Simulation summary

Crystal & Space group & Case & experiment & Theory & Remark & Result \\
\hline
ZrTe$_{2}$ (zirconium ditelluride) & Pa$\bar{3}$, cubic & - & - & DFT (LDA) & - & atomic volume 28.9 Å^3/atom \\
ordered Sc$_{0.5}$Ga$_{0.5}$N & P3m1, trigonal & constrained to the InGaN$_{2}$ lattice & - & GW (G₀W₀@PBE) & - & calculated band-gap energy 2.72 eV \\
purple gold (AuAl$_{2}$) & - & uniaxial strain ∥ [001]: -0.8% & unstrained AuAl2 (Fm-3m): volume = 18.00 Å³/atom (diffraction) & DFT (PBEsol) & - & atomic volume 18.3 Å^3/atom \\
HfSnS$_{2}$Se$_{2}$ & P3m1, trigonal & uniaxial strain ∥ [11$\bar{2}$0]: -1.5% & - & GW (G₀W₀@PBE) & - & calculated band-gap energy 1.25 eV \\
Ge$_{2}$SiC & P$\bar{4}$m2, tetragonal & -2% isotropic strain within the (001) plane & - & DFT (PBEsol) & - & cell parameter a 3.493 Å; c 5.236 Å; crystallographic density D$_{x}$ 4.817 g/cm³; average nearest-neighbor distance 2.125 Å; d$_{min}$(Si–first shell) 2.318 Å; distance from Si to its farthest first-shell neighbor 2.318 Å \\
ordered Hf$_{0.25}$Ti$_{0.75}$Si & P2$_{1}$/m, monoclinic & uniaxial strain ∥ [100]: -1.5% & - & DFT (r2SCAN) & - & density of states N(E) averaged over approximately E$_{F}$ ± 0.4 eV 0.350 states/eV per atom; strain energy 3.184 meV per atom; applied uniaxial stress (σ > 0 for tension) -4.399 GPa \\
SrCaTi2O6 & I-42m & +1.6% biaxial strain in the (001) plane & - & DFT (r2SCAN) & doubtful & harmonic average of the effective mass of holes over crystal directions 1.840 m0 \\
ordered Hf$_{0.5}$Ti$_{0.5}$Te$_{2}$ & - & ultrathin sheet & - & DFT (LDA) & - & density of states N(E) averaged over approximately E$_{F}$ ± 0.2 eV 0.397 states/eV per atom \\
CoZn$_{5}$O$_{6}$ & P3m1, trigonal & +2% isotropic strain within the (0001) plane & - & DFT (PBEsol) & - & atomic volume 12.0 Å^3/atom \\
rhombohedral AlO3Ti & R3c & under uniaxial strain of +3% in the [1-100] direction, other dimensions fixed & - & DFT (PBEsol) & - & density of states N(E) averaged over approximately E$_{F}$ ± 0.2 eV 0.526 states/eV per atom; DOS spin polarization near E$_{F}$ 99.87 %; largest local spin magnetic moment μ$_{spin}$ 0.685 μB; applied uniaxial stress (σ > 0 for tension) 10.40 GPa \\
WSi & P$\bar{6}$m2, hexagonal & - & - & PET-OMat-S (machine-learned potential) & - & atomic volume 14.9 Å^3/atom \\
LaPdGa$_{6}$ & P4/mmm, tetragonal & -3.6% equibiaxial strain in (110), other strain components zero & - & PET-OMAD-S (machine-learned potential) & - & strain energy 28.48 meV per atom; mean in-plane normal stress in the tension-positive convention -7.476 GPa \\
TiMoAl$_{4}$ & Amm2, orthorhombic & +1% isotropic strain within the (010) plane & - & DFT (PBEsol) & - & distance from Al to its farthest first-shell neighbor 2.905 Å; ε$_{zz}$ (z normal to the (010) plane) -1.039 % \\
KCu$_{7}$O$_{4}$ & C2/m, monoclinic & - & - & PBE+D4 & doubtful: it includes the strain energy of another functional's geometry & formation energy per atom -0.41 eV/atom \\
RuCoPdSi$_{6}$ & I4mm, tetragonal & +2.4% isotropic strain within the (110) plane & - & PET-OMat-S (machine-learned potential) & - & atomic volume 15.0 Å^3/atom \\
Ti$_{3}$C$_{2}$Ge & P6$_{3}$/mmc, hexagonal & +1.5% isotropic strain within the (0001) plane & unstrained Ti3C2Ge (P63/mmc): highest zone-centre phonon = 664 cm⁻¹ (highest Raman-active mode, A1g, Raman spectroscopy) & DFT (PBEsol) & without LO-TO splitting & maximum zone-center phonon frequency (no LO-TO splitting) 664 1/cm \\
NbMn$_{2}$Al & Fm$\bar{3}$m, cubic & +1% isotropic strain within the (001) plane & - & DFT (LDA) & - & density of states N(E) averaged over approximately E$_{F}$ ± 0.2 eV 0.851 states/eV per atom; average Fermi velocity 2.210 10⁵ m/s; DOS spin polarization near E$_{F}$ -85.11 %; largest local spin magnetic moment μ$_{spin}$ 1.102 μB \\
PbHf$_{2}$W$_{2}$S$_{6}$ & P4/mmm, tetragonal & - & - & RPBE & - & density of states N(E) averaged over approximately E$_{F}$ ± 0.4 eV 0.329 states/eV per atom \\
HfAlC$_{2}$ & R$\bar{3}$m, rhombohedral & - & - & SevenNet-0 (machine-learned potential) & - & lowest zone-centre optic mode frequency (negative when imaginary) 196.1 1/cm \\
bcc niobium & - & under 2 GPa & - & DFT (PBE) & - & density of states N(E) averaged over approximately E$_{F}$ ± 0.2 eV 1.519 states/eV per atom; average Fermi velocity 5.598 10⁵ m/s \\
CrCo$_{2}$ & I4/mmm, tetragonal & - & - & rSCAN & - & density of states N(E) averaged over approximately E$_{F}$ ± 0.2 eV 1.338 states/eV per atom; average Fermi velocity 2.815 10⁵ m/s \\
Hf$_{3}$V$_{2}$S$_{2}$Se$_{8}$ & P3m1, trigonal & uniaxial strain ∥ [1$\bar{1}$00]: +2.4% & - & PBE+D3(BJ) & - & density of states N(E) averaged over approximately E$_{F}$ ± 0.4 eV 0.403 states/eV per atom; DOS spin polarization near E$_{F}$ 64.88 %; largest local spin magnetic moment μ$_{spin}$ 1.281 μB; strain energy 3.676 meV per atom; applied uniaxial stress (σ > 0 for tension) 2.289 GPa \\
ordered Si$_{0.5}$Ge$_{0.5}$ & P6$_{3}$/mmc, hexagonal & - & - & SCAN & - & atomic volume 17.7 Å^3/atom \\
baddeleyite-type NbNO & P21/c & +3% biaxial strain in the (001) plane & - & r²SCAN+rVV10 & doubtful & average electron effective mass 1.41 m0 \\
WCrCN & I$\bar{4}$m2, tetragonal & under 4 GPa & - & DFT (PBE) & - & density of states N(E) averaged over approximately E$_{F}$ ± 0.2 eV 0.605 states/eV per atom; DOS spin polarization near E$_{F}$ 20.73 %; largest local spin magnetic moment μ$_{spin}$ 2.183 μB \\
V$_{2}$Sn$_{3}$S$_{8}$Se$_{2}$ & P3m1, trigonal & -3% isotropic strain within the (0001) plane & - & PBE+D3(BJ) & - & ε$_{zz}$ (z normal to the (0001) plane) 2.644 % \\
CrFeCl$_{4}$ & Cm, monoclinic & -2.4% isotropic strain within the (001) plane & - & rev-vdW-DF2 & - & distance from Fe to its farthest first-shell neighbor 2.473 Å; ε$_{zz}$ (z normal to the (001) plane) 1.706 % \\
GdGaAl$_{2}$O$_{6}$ & Cm, monoclinic & - & - & DFT (PBEsol) & - & atomic volume 11.3 Å^3/atom \\
fluorite-type PtSn$_{2}$ & Fm$\bar{3}$m, cubic & constrained to the PtIn$_{2}$ lattice & - & DFT (PBEsol) & - & calculated band-gap energy 0.00 eV \\
MnSbO$_{3}$ & R3m, rhombohedral & -3% equibiaxial strain in (0001), other strain components zero & - & revTPSS & doubtful & density of states N(E) averaged over approximately E$_{F}$ ± 0.2 eV 0.128 states/eV per atom; DOS spin polarization near E$_{F}$ 98.54 % \\
MoSeTe & P$\bar{3}$m1, trigonal & - & - & PBE0@PBE & - & calculated smallest direct gap 2.433 eV \\
Rb$_{2}$CrF$_{6}$ & Fm$\bar{3}$m, cubic & +1% isotropic strain within the (001) plane & - & MACE-MPA-0 (machine-learned potential) & - & strain energy 0.042 meV per atom; mean in-plane normal stress in the tension-positive convention 0.045 GPa \\